Computed values

Within the RPA on the volume (on r²SCAN's orbitals), ferroelectric LiTaO3 [R3c] is found to have a RPA equilibrium volume of 10.44 A^3/atom. When LiTaO3 (R3c) is measured, the volume is 10.57 Å³/atom (293 K, diffraction).

Within the RPA on the volume (on r²SCAN's orbitals), ordered WTe0.5S1.5 [P3m1, no. 156] is found to have a RPA equilibrium volume of 19.50 A^3/atom.

Ag2PbP2O7 [P-1, no. 2] was studied in the RPA on the volume (on r²SCAN's orbitals), where its RPA equilibrium volume equals 13.93 A^3/atom. Experiment gives it a volume of 14.17 Å³/atom (diffraction).

BaAg2SiTe4 [I222, no. 23] was studied in the RPA on the volume (on r²SCAN's orbitals), where its RPA equilibrium volume equals 31.89 A^3/atom.